Simulation summary

formula & symmetry & system & theory & result & lab value \\
\hline
B8 barium monoxide & - & - & GW (G0W0@PBEsol) & calculated minimum direct band gap 3.761 eV; median energy of optical excitations 9.050 eV & BaO (NaCl type, Fm-3m): smallest direct gap 3.98 eV (single crystal, 2 K, direct gap at X point) \\
Pb2ZnSnSe2S2 & Pm & - & N12-SX & calculated minimum direct band gap 0.682 eV & - \\
Ar (argon) & P6$_{3}$/mmc, hexagonal & at 8 GPa & B3PW91 & calculated minimum direct band gap 11.60 eV & Ar (Fm-3m) at ambient pressure: optical gap 12.06 eV (n=1 exciton in vacuum-ultraviolet absorption) \\
Ga$_{4}$Al$_{3}$P$_{6}$As & R3m, rhombohedral & - & DFT (r2SCAN) & calculated minimum direct band gap 1.999 eV & - \\
W$_{3}$Se$_{5}$Te & Cm, monoclinic & - & HSE06+D3(BJ) & calculated minimum direct band gap 1.962 eV & - \\
MgHfTiO$_{5}$ & Cmc2$_{1}$, orthorhombic & +2.4% biaxial strain in the (001) plane, other dimensions held & hybrid DFT (HSE06) & calculated minimum direct band gap 4.864 eV & - \\
Y$_{3}$O$_{4}$Br & P4/mmm, tetragonal & - & hybrid DFT (HSE06) & calculated minimum direct band gap 3.511 eV & - \\
Cd$_{5}$ZnSSe$_{5}$ & P3m1, trigonal & - & DFT (PBEsol) & calculated minimum direct band gap 0.502 eV & - \\
AuGaS2 & I-42d & - & TASK & calculated minimum direct band gap 0.908 eV & - \\
C$_{2}$H$_{6}$Hg & P2$_{1}$/c, monoclinic & at 1.5 GPa & rVV10 & calculated minimum direct band gap 3.683 eV & - \\
C$_{5}$H$_{8}$F$_{4}$N$_{2}$O & C2/c, monoclinic & - & Hartree-Fock & calculated minimum direct band gap 15.59 eV & - \\
C$_{6}$H$_{6}$N$_{2}$O$_{4}$S & Cc, monoclinic & - & vdW-DF3-opt2 & calculated minimum direct band gap 2.756 eV & - \\
Mg$_{4}$Sn$_{3}$Se$_{5}$Te$_{2}$ & R3m, rhombohedral & - & DFT (PBEsol) & calculated minimum direct band gap 0.503 eV & - \\
ZnLuAlSe$_{4}$ & I$\bar{4}$, tetragonal & at 2 GPa & DFT (PBEsol) & calculated minimum direct band gap 1.910 eV & - \\
InAlS3 & R3c & +2% biaxial strain in the (0001) plane & WC & calculated minimum direct band gap 1.513 eV & - \\
MgCd$_{2}$Zn$_{2}$O$_{5}$ & Cm, monoclinic & - & DFT (PBEsol) & calculated minimum direct band gap 0.379 eV & - \\
C$_{2}$H$_{4}$N$_{2}$S$_{2}$ & P2$_{1}$/c, monoclinic & at 2 GPa & evGW@r2SCAN & calculated minimum direct band gap 4.742 eV & - \\
ordered RuAs$_{1.5}$P$_{0.5}$ & Pm, monoclinic & +2.4% biaxial strain in the (001) plane & hybrid DFT (HSE06) & calculated minimum direct band gap 1.368 eV; total energy per atom referenced to zero strain 22.87 meV/atom; average of the two in-plane principal stresses (tension taken as positive) 9.359 GPa & - \\
KAlTe$_{2}$ & P4$_{2}$/m, tetragonal & -3% biaxial strain in the (001) plane & M08-SO & calculated minimum direct band gap 4.545 eV & - \\
Mg2Hg2ZnTe5 & I-4m2 & - & DFT (r2SCAN) & calculated minimum direct band gap 0.894 eV & - \\
K4F3Br & Pmmm & - & PBEsol0 & calculated minimum direct band gap 6.445 eV & - \\
Ni3ZnO7 & R-3 & - & DD-RSH-CAM & calculated minimum direct band gap 3.101 eV & - \\
Ga$_{4}$Si$_{2}$TeSe & I$\bar{4}$, tetragonal & at 2 GPa & HSE12 & calculated minimum direct band gap 1.708 eV & - \\
Cs2ZnSi & Cmcm & -1% biaxial strain in the (001) plane & PBEsol+D3(BJ) & calculated minimum direct band gap 0.540 eV & - \\